| crystal | symmetry | case | expt. | method | remark | result |
|---|---|---|---|---|---|---|
| Pt9Ag17Al | R3m | - | - | r2SCAN meta-GGA | - | density 13.65 g/cm³; energy above competing phases 56 meV/atom; cohesive energy 3.93 eV/atom; states at Fermi level 0.35 per eV per atom |
| Cd3Zn2TeSe4 | Imm2 | Ag in an interstitial position (Ag_i) | - | r²SCAN+rVV10 | - | volume that one added Ag atom takes up 16.4 Å³; change of the cell's net moment with one Ag atom added 0.00 μB |
| Sb2Se2S | R3m | - | - | the study of doping limits (r²SCAN+rVV10, against HSE06's band edges) | - | p-type doping limit above the valence-band top 0.15 eV; n-type doping limit below the conduction-band bottom 0.37 eV |
| Ho2NiIn | Cmcm | (170) face, no spin | - | r2SCAN meta-GGA | - | surface energy 1.17 J/m2 |
| Ta2V2C3 | C2/m | (31-1) surface | - | r2SCAN meta-GGA | - | surface energy 2.09 J/m2 |
| Hf7Zr8ReO32 | I-42m | - | - | r2SCAN meta-GGA | - | volume 11.1 Å³/atom |
| Y11WF36 | P1 | - | - | HSE06 hybrid DFT | - | calculated band gap 3.91 eV |
| Mn2Ni | I4/mmm | - | - | r²SCAN+rVV10 | - | formation energy -0.19 eV/atom |
| MgFe2O4 (magnesium ferrite) | Imma | - | MgFe2O4 (magnesioferrite, cubic, Fd-3m): formation enthalpy -1430 kJ/mol, or -2.1169 eV/atom (298 K) | HSE06 hybrid DFT | - | formation energy -2.08 eV/atom |
| ilmenite magnesium metastannate | - | - | MgSnO3 (phase not stated): optical gap 3.38 eV (film, direct allowed, spray-deposited from 1:1 Mg:Sn solution, annealed at 500 C, Tauc plot) | QSGW | - | calculated band gap 6.72 eV |
| MgHgSi2As4 | I-4 | C in an interstitial position (C_i) | - | the study of a defect (r²SCAN, against HSE06's band edges) | - | defect's formation energy in mid-gap, under the growth that favours it 3.96 eV; interstitial's formation energy in mid-gap, from its element 3.61 eV |
| WNi3 | Pmmn | (011) surface, no spin | - | r2SCAN meta-GGA | - | work function 5.05 eV |
| Nb3N | Pnma | (101) face | - | DFT-LDA | - | surface energy 2.76 J/m2 |
| Hf3SiC2 | P63/mmc | - | - | r2SCAN meta-GGA | - | density 11.20 g/cm³; energy above competing phases 58 meV/atom; cohesive energy 7.45 eV/atom; states at Fermi level 0.27 per eV per atom |
| KSi2P3 | C2/c | Ga on Si's site | - | r²SCAN, against HSE06's band edges | - | defect's donor level, below the conduction-band bottom 1.33 eV; defect's acceptor level, above the valence-band top 0.35 eV; defect's deepest level, from the nearer band edge 0.35 eV |
| Cu2HgGeSeS3 | Cm | (010) surface | - | r2SCAN meta-GGA | on (010), next to Hg and S | barrier to splitting adsorbed H2 in r2SCAN 0.82 eV; barrier to splitting gaseous H2 in r2SCAN 0.764 eV; transition-state energy for splitting H2 in r2SCAN 0.76 eV |
| Mg2HgZnS4 | I-42m | - | - | r2SCAN meta-GGA | - | calculated least direct gap 2.18 eV; calculated band gap with spin-orbit coupling 2.17 eV |
| Zr3TaO | Pm-3m | (310) face | - | r2SCAN meta-GGA | - | surface energy 1.99 J/m2 |
| Na2LaCu2Te4 | C2/m | no spin | - | r²SCAN+rVV10 | - | density 5.33 g/cm³; cohesive energy 3.64 eV/atom; states at Fermi level 0.384 per eV per atom |
| hexagonal ZIS | P-3m1 | - | ZnIn2S4 (hexagonal, P63mc): band gap 2.4 eV (powder, UV-vis diffuse reflectance) | HSE06 hybrid DFT | - | calculated least direct gap 1.04 eV |
| Zr9O2N4 | P-3c1 | (10-10) face | - | DFT (PBEsol) | - | surface energy 2.16 J/m2 |
| Hf3Ni4Ge4 | Immm | (015) face, no spin | - | r2SCAN meta-GGA | - | work function 4.23 eV |
| NaUCl6 | R3 | - | - | r²SCAN+rVV10 | - | volume 28.9 Å³/atom |
| ScTi2N3 | Immm | (010) surface | - | the study of adsorption in HSE06 (starting from r²SCAN's structures) | - | adsorption energy of Cl by HSE06 -1.878 eV |
| ZnAlAsS | Pmm2 | - | - | r2SCAN meta-GGA | no self-trapped carrier was found | hole self-trapping energy 0.00 eV |
| Ni3S8 | R-3 | - | - | r²SCAN+rVV10 | - | volume 15.9 Å³/atom |
| Sc6Se5S | C2/m | (10-1) face | - | r2SCAN meta-GGA | - | adsorption energy of whole H2 in r2SCAN -0.15 eV |
| Rb2SrBr4 | Pbam | - | - | DD-r²SCANH with spin-orbit coupling | - | excess of the least direct gap over the band gap by DD-r2SCANH 0.00 eV |
| 2H-BaNiO3 | P63/mmc | (10-10) surface | - | r²SCAN+U+rVV10 | - | semilocal electron affinity 2.45 eV; semilocal ionisation energy 4.40 eV |
| CaZnSi3O8 | P-1 | Mg in an interstitial position (Mg_i) | - | the study of a defect (r²SCAN, against HSE06's band edges) | - | defect's formation energy in mid-gap, under the growth that favours it 2.08 eV; interstitial's formation energy in mid-gap, from its element -1.03 eV |
| Ca4Ag3Sn | R-3m | - | - | r2SCAN meta-GGA | - | net magnetic moment 0.00 μB/atom |
| SiSe | Cmc21 | - | - | optB86b-vdW | - | flatness of the equilibrium shape 3.466; share of the equilibrium shape on its main form of face 61 %; mean surface energy of the equilibrium shape 0.36 J/m²; formation energy of a 5 nm particle -0.167 eV per atom |